First-principles data

We ran DFT (PBEsol) on a neutral Sn-on-Te antisite defect in tin ditelluride [I41/amd] (24 atoms/cell) and found that its mean outward displacement of first-shell atoms from the defect site is 0.065 Å and its maximum change in position of a host atom is 0.346 Å. When sodium nickel oxide (Na2NiO2) [Immm] is calculated with r2SCAN meta-GGA, the unit-cell parameter a is 2.827 Å, the cell length b is 4.541 Å and the c-axis lattice parameter is 9.451 Å. When scandium indium oxide (ScIn3O6) [R3] is calculated with DFT (PBE), the density ρ is 6.242 g cm⁻³, the mean nearest-neighbour distance is 2.124 Å, the unit-cell parameter a is 5.517 Å, the c-axis lattice parameter is 14.70 Å, the mean nearest-neighbour (NN) distance of indium for a coordination number of 6 is 2.222 Å and the mean nearest-neighbour (NN) distance of scandium for a coordination number of 6 is 2.149 Å. When face-centered cubic lanthanum(111) (thickness t = 11.8 Å) is calculated with SevenNet-0 (machine-learned potential), the surface energy γ is 0.36 J m⁻². When vanadium substituting for Ti (site 1 of 2) in hafnium zirconium titanium oxide (HfZrTi2O8) [Cm] (sublattice concentration 1/6) is calculated with HSE06 hybrid DFT, the computed HOMO-LUMO energy gap ΔEHL is 3.018 eV, the total spin moment ms of the cell is 1 μB and the largest on-site spin moment is 0.770 μB. When Se substituting for As (6-fold site) in a sheet of As2Te3 (1 in 12) is calculated with PBE+rVV10L, the work function φ is 4.11 eV. When a (100)-oriented surface of gallium aluminum arsenide (GaAlAs2) [C2] (thickness t = 14.2 Å) is calculated with PBE0@PBE, the electron affinity χ is 3.73 eV. We ran r2SCAN meta-GGA on scheelite-type lutetium orthovanadate [I41/a] and found that its computed smallest direct gap is 2.904 eV. In experiments on LuVO4 (I41/amd), the band gap is 3.79 eV (normal-incidence reflectance maximum). When a (010)-oriented slab of PdAuSn8 intermetallic (about 12 Å thick, orientation given in the ordered crystal's axes, with antimony in place of the outermost tin) is calculated with DFT (PBEsol), the computed band gap is 0.00 eV. We ran r2SCAN meta-GGA on a (100)-oriented surface of nickel iridium silicide (NiIrSi2) [Pmn21] (thickness t = 3.4 Å) and found that its surface energy γ is 1.95 J m⁻². When InGaPSb(11-20) [R3m] (thickness t = 8.6 Å) is calculated with DFT (PBEsol), the electron affinity χ is 3.86 eV. When rock-salt lead sulphide(001) [Fm-3m] (thickness t = 14.6 Å) is calculated with DFT-LDA, the ionization potential is 4.42 eV. Experimentally, PbS (Fm-3m) has an ionisation energy of 5 eV (photoemission threshold). We ran PET-OMat-S (machine-learned potential) on the neutral Cu vacancy in Zr4CuHg intermetallic [P4/mmm] (24-atom cell, chemical potentials of the pure elements) and found that its E_f is 1.21 eV. When cubic barium chloride(111) [Fm-3m] (thickness t = 16.7 Å) is calculated with r2SCAN meta-GGA, the surface energy γ is 0.22 J m⁻². When magnesium germanium nitride(11-20) [R3m] (thickness t = 8.0 Å) is calculated with DFT (PBE), the ionization potential is 4.96 eV. When tetragonal silicon disulfide(110) (thickness t = 10.0 Å) is calculated with HSE06@PBE, the computed smallest direct gap is 3.610 eV.